{"formula": "NaH2N", "sg": "Pmmn", "xc": "DFT-HSE06", "calculated minimum direct band gap [eV]": 3.519}
{"formula": "ordered Mg₀.₇₅Cd₀.₂₅S", "sg": "P-43m", "case": "ε = -2.25% along [001], all other strain components zero", "xc": "HSEsol", "calculated minimum direct band gap [eV]": 3.782, "elastic strain energy [meV/atom]": 3.043, "uniaxial stress σ (positive in tension) [GPa]": -1.756}
{"formula": "Li2TlGaS4", "sg": "I-4", "case": "on the lattice of Li2TlGaSe4", "xc": "evGW0@r2SCAN", "calculated minimum direct band gap [eV]": 3.051}
{"formula": "ZnIn₂SnO₆", "sg": "R3", "case": "under uniaxial strain of -2.4% in the [0001] direction", "xc": "DFT-HSE06", "calculated minimum direct band gap [eV]": 3.043}
{"formula": "HgTl₂PbCl₄", "sg": "C2/m", "xc": "r2SCAN0", "calculated minimum direct band gap [eV]": 4.104}
{"formula": "In₄PAsSb₂", "sg": "Pmm2", "xc": "DFT-HSE06", "calculated minimum direct band gap [eV]": 0.356}
{"formula": "MgPb₃Sn₂Te₆", "sg": "C2/m", "xc": "HISS", "calculated minimum direct band gap [eV]": 1.015}
{"formula": "K₂NbBiO₆", "sg": "Fm-3m", "xc": "DFT-HSE06", "calculated minimum direct band gap [eV]": 1.915}
{"formula": "Cs₂Na₃LiBiAs", "sg": "Pm", "xc": "DFT-HSE06", "calculated minimum direct band gap [eV]": 0.577}
{"formula": "Ba₂BiNbO₆", "sg": "C2/m", "case": "ε = +1.6% along [001], all other strain components zero", "xc": "DFT-HSE06", "calculated minimum direct band gap [eV]": 3.104, "measured": "Ba2BiNbO6 (double perovskite, R-3): smallest direct gap 3.24 eV (film, UV-vis transmission and reflection)"}
{"formula": "LaNiBi", "sg": "F-43m", "case": "+2.4% [001]/[110] shear strain", "xc": "HISS+SOC", "calculated minimum direct band gap [eV]": 0.939, "elastic strain energy [meV/atom]": 1.281, "shearing stress [GPa]": 0.685}
{"formula": "IrBiTe", "sg": "Pca2₁", "xc": "DFT-HSE06", "calculated minimum direct band gap [eV]": 1.003}
{"formula": "ordered In₀.₅Ga₀.₅P", "sg": "Cm", "xc": "vdW-DF3-opt2", "calculated minimum direct band gap [eV]": 0.777, "measured": "In0.5Ga0.5P (alloy, F-43m): band gap 1.9 eV (298 K, direct, random alloy (disordered Ga/In))"}
{"formula": "Ag₂CdGeSe₂Te₂", "sg": "C2", "case": "under uniaxial strain of +1% in the [010] direction", "xc": "r2SCAN+SOC", "remark": "doubtful: the gap is so narrow that the bands may be crossed or inverted", "calculated minimum direct band gap [eV]": 0.137}
{"formula": "Sr4S2BrCl3", "sg": "Cm", "xc": "optB88-vdW", "calculated minimum direct band gap [eV]": 3.987}
{"formula": "wurtzite BeO", "sg": "P63mc", "xc": "PBEsol+D3", "calculated minimum direct band gap [eV]": 7.454, "measured": "band gap 10.4 eV"}
{"formula": "germania", "sg": "I4/m", "xc": "DFT-HSE06", "calculated minimum direct band gap [eV]": 4.971, "measured": "GeO2 (rutile, P42/mnm): band gap 4.68 eV (10 K, optical absorption)"}
{"formula": "InGa₃AlAs₅", "sg": "R3m", "xc": "B3LYP", "calculated minimum direct band gap [eV]": 0.784}
{"formula": "magnesium hexafluorostannate", "sg": "Fm-3m", "xc": "DFT-HSE06", "calculated minimum direct band gap [eV]": 7.559}
{"formula": "BN", "sg": "F-43m", "case": "-1% uniaxial strain along [001]", "xc": "MGGAC", "calculated minimum direct band gap [eV]": 10.26, "measured": "BN (hexagonal layered, P63/mmc): smallest direct gap 6.36 eV (film, 300 K, photocurrent excitation spectroscopy)"}
{"formula": "Rb₂LiTlCl₆", "sg": "Fm-3m", "xc": "LDA (VWN)", "calculated minimum direct band gap [eV]": 1.473}
{"formula": "LaYCu₂S₄", "sg": "P-3m1", "xc": "r2SCANh", "calculated minimum direct band gap [eV]": 3.218}
{"formula": "Mg2SSe", "sg": "P-4m2", "case": "+2.4% uniaxial strain along [001]", "xc": "DFT-HSE06", "calculated minimum direct band gap [eV]": 3.796}
{"formula": "In₂GaP₃", "sg": "I-4m2", "case": "under 2 GPa pressure", "xc": "GW (G0W0 from r2SCAN)", "calculated minimum direct band gap [eV]": 1.825}